Ag2CeAs2 (P-3m1)
functional: PBE
density: 7.502 g/cm³
nearest-neighbor distance averaged over all atoms: 2.745 Å
lattice constant a: 4.351 Å
unit-cell parameter c: 6.829 Å
average distance from the Ag site to its 7 nearest neighbors: 2.869 Å

intermetallic Ru2Cu (Fm-3m)
functional: PBEsol
density: 10.16 g/cm³
nearest-neighbor distance averaged over all atoms: 2.416 Å
lattice constant a: 5.579 Å
average distance from the Ru site to its 4 nearest neighbors: 2.416 Å

LaScAl2O6 (lanthanum scandium aluminum oxide) (I-42m)
functional: r2SCAN
density: 5.449 g/cm³
nearest-neighbor distance averaged over all atoms: 1.975 Å
lattice constant a: 5.224 Å
unit-cell parameter c: 7.454 Å
average distance from the Sc site to its 12 nearest neighbors: 2.625 Å

NdFeS3 (neodymium iron sulfide) (Pm-3m)
functional: PBEsol
density: 5.436 g/cm³
nearest-neighbor distance averaged over all atoms: 2.431 Å
lattice constant a: 4.490 Å
average distance from the Nd site to its 12 nearest neighbors: 3.175 Å

intermetallic PdCuSn2 (Pnnm)
functional: PBEsol
density: 8.886 g/cm³
nearest-neighbor distance averaged over all atoms: 2.654 Å
lattice constant a: 5.261 Å
cell parameter along the b axis: 7.049 Å
unit-cell parameter c: 4.106 Å
average distance from the Pd site to its 8 nearest neighbors: 2.689 Å

Li4AgBr5 (lithium silver bromide) (R-3m)
functional: PBE
density: 4.067 g/cm³
nearest-neighbor distance averaged over all atoms: 2.782 Å
lattice constant a: 3.946 Å
unit-cell parameter c: 48.62 Å
average distance from the Br site to its 6 nearest neighbors: 2.797 Å

ZrSnS4 (zirconium tin sulfide) (P-3m1)
functional: PBE+D3(BJ)
density: 4.223 g/cm³
nearest-neighbor distance averaged over all atoms: 2.569 Å
lattice constant a: 3.652 Å
unit-cell parameter c: 11.51 Å
average distance from the Zr site to its 6 nearest neighbors: 2.561 Å

intermetallic RuAl2 (P-3m1)
functional: PBEsol
density: 5.843 g/cm³
nearest-neighbor distance averaged over all atoms: 2.539 Å
lattice constant a: 2.856 Å
unit-cell parameter c: 6.235 Å
average distance from the Ru site to its 6 nearest neighbors: 2.539 Å
lab value: RuAl2 (Fddd): density = 6.206 g/cm³ (X-ray)

ZrTe2 (zirconium telluride) (P63/mmc)
functional: PBE+D3(BJ)
density: 6.503 g/cm³
nearest-neighbor distance averaged over all atoms: 2.905 Å
lattice constant a: 3.863 Å
unit-cell parameter c: 13.69 Å
minimum distance from Zr to any other atom: 2.905 Å
lab value: ZrTe2 (P-3m1): density = 6.38 g/cm³

Ga7P6As (Cm)
functional: PBEsol
density: 4.343 g/cm³
nearest-neighbor distance averaged over all atoms: 2.359 Å
lattice constant a: 16.84 Å
cell parameter along the b axis: 3.870 Å
unit-cell parameter c: 9.470 Å
β (conventional cell): 112.0 deg

Li2SrTaNbO7 (I4mm)
functional: PBEsol
density: 5.744 g/cm³
nearest-neighbor distance averaged over all atoms: 2.028 Å

Rb5PH2 (P4/mmm)
functional: PBE+D3(BJ)
density: 2.611 g/cm³
nearest-neighbor distance averaged over all atoms: 2.913 Å
lattice constant a: 5.580 Å
average distance from the Rb site to its 2 nearest neighbors: 2.825 Å

fluorite RuO2
functional: r2SCAN
density: 7.978 g/cm³
nearest-neighbor distance averaged over all atoms: 2.080 Å
lattice constant a: 4.803 Å
minimum distance from Ru to any other atom: 2.080 Å
lab value: RuO2 (tetragonal, P42/mnm): density = 6970 kg/m³, or 6.97 g/cm³ (298 K)

Zr4NbN5 (zirconium niobium nitride) (R-3m)
functional: r2SCAN
density: 7.439 g/cm³
nearest-neighbor distance averaged over all atoms: 2.269 Å
lattice constant a: 3.222 Å
unit-cell parameter c: 39.32 Å
average distance from the Zr site to its 6 nearest neighbors: 2.283 Å

NbSTe (P-6m2)
functional: PBE+D3(BJ)
density: 6.497 g/cm³
nearest-neighbor distance averaged over all atoms: 2.639 Å
lattice constant a: 3.394 Å
unit-cell parameter c: 12.94 Å
average distance from the Nb site to its 6 nearest neighbors: 2.639 Å

ErS (erbium sulfide) (F-43m), biaxially strained by -1.5% in the (001) plane
functional: PBE
density: 5.537 g/cm³
nearest-neighbor distance averaged over all atoms: 2.688 Å
minimum first-shell distance around Er: 2.688 Å
maximum distance from Er to its first-shell neighbors: 2.688 Å
relative change in the (001) interplanar spacing: 2.289 %
lab value: unstrained ErS (Fm-3m): density = 8.38 g/cm³

WReS2Te2 (P-6m2)
functional: PBE+D3(BJ)
density: 9.163 g/cm³
nearest-neighbor distance averaged over all atoms: 2.558 Å
lattice constant a: 3.379 Å
unit-cell parameter c: 12.64 Å
average distance from the W site to its 6 nearest neighbors: 2.708 Å

NbVN2 (niobium vanadium nitride) (Cm)
functional: PBEsol
density: 7.456 g/cm³
nearest-neighbor distance averaged over all atoms: 2.100 Å
lattice constant a: 9.828 Å
cell parameter along the b axis: 5.674 Å
unit-cell parameter c: 7.368 Å
β (conventional cell): 131.8 deg

GeHfO2S (P4/mmm)
functional: r2SCAN
density: 6.304 g/cm³
nearest-neighbor distance averaged over all atoms: 2.284 Å
lattice constant a: 3.999 Å
unit-cell parameter c: 5.193 Å
average distance from the Ge site to its 12 nearest neighbors: 3.127 Å

SrTiO3 (strontium titanium oxide) (P4mm)
functional: PBEsol
density: 5.147 g/cm³
nearest-neighbor distance averaged over all atoms: 2.082 Å
lattice constant a: 3.894 Å
unit-cell parameter c: 3.904 Å
minimum distance from Ti to any other atom: 1.896 Å
lab value: SrTiO3 (perovskite, Pm-3m): density = 5.12 g/cm³ (from unit-cell volume)

ZrTaSi (Pnma)
functional: PBEsol
density: 9.460 g/cm³
nearest-neighbor distance averaged over all atoms: 2.646 Å
lattice constant a: 6.947 Å
cell parameter along the b axis: 3.604 Å
unit-cell parameter c: 8.419 Å
average distance from the Zr site to its 9 nearest neighbors: 2.938 Å

Na2La2Zr3O10 (sodium lanthanum zirconium oxide) (I4/mmm)
functional: r2SCAN
density: 5.062 g/cm³
nearest-neighbor distance averaged over all atoms: 2.108 Å
lattice constant a: 4.049 Å
unit-cell parameter c: 30.31 Å
mean radius of the first coordination shell around the zirconium site: 2.050 Å

TaSbS5 (I4mm)
functional: PBE
density: 2.926 g/cm³
nearest-neighbor distance averaged over all atoms: 2.372 Å
lattice constant a: 6.151 Å
unit-cell parameter c: 13.89 Å
average distance from the S site to its 2 nearest neighbors: 2.597 Å

BiGa3Se2Te4 (R3m)
functional: rev-vdW-DF2
density: 6.724 g/cm³
nearest-neighbor distance averaged over all atoms: 2.810 Å
lattice constant a: 4.051 Å
unit-cell parameter c: 56.64 Å
average distance from the Ga site to its 6 nearest neighbors: 2.824 Å

Mg4CBr4 (I4/mmm)
functional: PBE
density: 3.906 g/cm³
nearest-neighbor distance averaged over all atoms: 2.591 Å
lattice constant a: 4.789 Å
unit-cell parameter c: 15.90 Å
mean radius of the first coordination shell around the magnesium site: 2.362 Å

HfZr2MoN4 (Pmm2)
functional: r2SCAN
density: 9.267 g/cm³
nearest-neighbor distance averaged over all atoms: 2.208 Å
lattice constant a: 3.189 Å
cell parameter along the b axis: 4.521 Å
unit-cell parameter c: 6.376 Å
average distance from the Mo site to its 6 nearest neighbors: 2.271 Å

intermetallic MoCr2 (Fd-3m)
functional: PBE
density: 8.395 g/cm³
nearest-neighbor distance averaged over all atoms: 2.548 Å
lattice constant a: 6.814 Å
average distance from the Mo site to its 16 nearest neighbors: 2.856 Å

Sn4C3Ge (P3m1)
functional: rev-vdW-DF2
density: 6.369 g/cm³
nearest-neighbor distance averaged over all atoms: 2.259 Å
lattice constant a: 3.715 Å
unit-cell parameter c: 12.73 Å
mean radius of the first coordination shell around the tin site: 2.241 Å

GdPd3B (gadolinium palladium boride) (Pm-3m)
functional: PBEsol
density: 10.35 g/cm³
nearest-neighbor distance averaged over all atoms: 2.315 Å
lattice constant a: 4.276 Å
average distance from the Pd site to its 2 nearest neighbors: 2.138 Å
lab value: a = 4.146 Å (diffraction)

InGa2As3 (indium gallium arsenide) (Cmc21)
functional: PBEsol
density: 5.441 g/cm³
nearest-neighbor distance averaged over all atoms: 2.480 Å
lattice constant a: 12.27 Å
cell parameter along the b axis: 7.086 Å
unit-cell parameter c: 6.727 Å
average distance from the As site to its 4 nearest neighbors: 2.514 Å

Au4AlGa3O8 (P-3m1)
functional: PBE
density: 9.746 g/cm³
nearest-neighbor distance averaged over all atoms: 2.033 Å
lattice constant a: 3.021 Å
unit-cell parameter c: 24.83 Å
average distance from the Au site to its 2 nearest neighbors: 2.113 Å

Pr2NiO4 (praseodymium nickel oxide) (I4/mmm)
functional: PBEsol
density: 7.703 g/cm³
nearest-neighbor distance averaged over all atoms: 2.134 Å
lattice constant a: 3.846 Å
unit-cell parameter c: 11.79 Å
average distance from the Ni site to its 4 nearest neighbors: 1.923 Å